DFT results

Li3In2 (space group R-3m); r²SCAN; enthalpy of formation: -0.4 eV atom⁻¹; vs observed: formation enthalpy = -130.5 kJ/mol (298 K, solution calorimetry in liquid tin)
Cu2CdGeTe2S2 (space group C2); r²SCAN; enthalpy of formation: -0.3 eV atom⁻¹
NbPt3 (space group I4/mmm); r²SCAN; enthalpy of formation: -0.7 eV atom⁻¹
YTi4N6 (space group C2/m); r²SCAN; enthalpy of formation: -1.6 eV atom⁻¹
orthorhombic BiSbSe3 (space group Pnma); r²SCAN+rVV10; enthalpy of formation: -0.4 eV atom⁻¹
Ni2Cu (space group I4/mmm); r²SCAN; enthalpy of formation: 0.0 eV atom⁻¹
Ga3SiCN3 (space group P3m1); r²SCAN; enthalpy of formation: -0.6 eV atom⁻¹
Ca10AlTi8TaSi10O50 (space group P-1); r²SCAN+U; enthalpy of formation: -3.4 eV atom⁻¹
CaV4O9 (space group P4/n); r²SCANh; enthalpy of formation: -2.9 eV atom⁻¹
Sr3Rh4Ga4 (space group I-43m); r²SCAN; enthalpy of formation: -0.7 eV atom⁻¹
Hf3Zn3N (space group Fd-3m); revTPSS; enthalpy of formation: -0.8 eV atom⁻¹
Ti3Nb2C4 (space group C2/m); r²SCAN; enthalpy of formation: -0.9 eV atom⁻¹
Heusler Ir2MnGa; r²SCAN; enthalpy of formation: -0.5 eV atom⁻¹
CaZn2 (space group Imma); r²SCAN; enthalpy of formation: -0.3 eV atom⁻¹; vs observed: formation enthalpy = -22.5 kcal/mol (298 K)
NaMoN2 (space group Pbca); r²SCAN; enthalpy of formation: -0.5 eV atom⁻¹
Ga2Al2SiO8 (space group C2/m); r²SCAN; enthalpy of formation: -2.7 eV atom⁻¹
inverse spinel zinc orthostannate (space group P4_322); r²SCAN; enthalpy of formation: -1.7 eV atom⁻¹
TbCoC (space group P4_2/mmc); r²SCAN; enthalpy of formation: -0.4 eV atom⁻¹
A15 Nb3Pt (space group Pm-3n), no spin; r²SCAN+rVV10; enthalpy of formation: -0.5 eV atom⁻¹
Ta2Ni3Rh3 (space group Pmmm); PBEsol; enthalpy of formation: -0.5 eV atom⁻¹
CaZnBi2 (space group P4/nmm); r²SCAN; enthalpy of formation: -0.5 eV atom⁻¹
Cs3SbI (space group C2/m); r²SCAN+rVV10; enthalpy of formation: -1.1 eV atom⁻¹
SrAgAsO4 (space group P2_1); HSE06; enthalpy of formation: -1.7 eV atom⁻¹
Lu7TiNb8C16 (space group P-1); r²SCAN; enthalpy of formation: -0.7 eV atom⁻¹
Ba2Nb2O7 (space group C2/m); r²SCAN; enthalpy of formation: -3.1 eV atom⁻¹
MoCo2 (space group Cmcm); r²SCAN; enthalpy of formation: 0.2 eV atom⁻¹
NaBa4Sb3O12 (space group Im-3m); r²SCAN+rVV10; enthalpy of formation: -2.5 eV atom⁻¹
Fe4Ni5 (space group I4/mmm); r²SCAN; enthalpy of formation: -0.1 eV atom⁻¹
potassium neodymium tungstate (space group C2/m); r²SCAN; enthalpy of formation: -2.8 eV atom⁻¹
NbNi2B2 (space group C2/m); r²SCAN; enthalpy of formation: -0.4 eV atom⁻¹
half-Heusler LiAlSi; r²SCAN; enthalpy of formation: -0.3 eV atom⁻¹
Mg2Zn3SeS4 (space group I-4m2); r²SCAN; enthalpy of formation: -1.2 eV atom⁻¹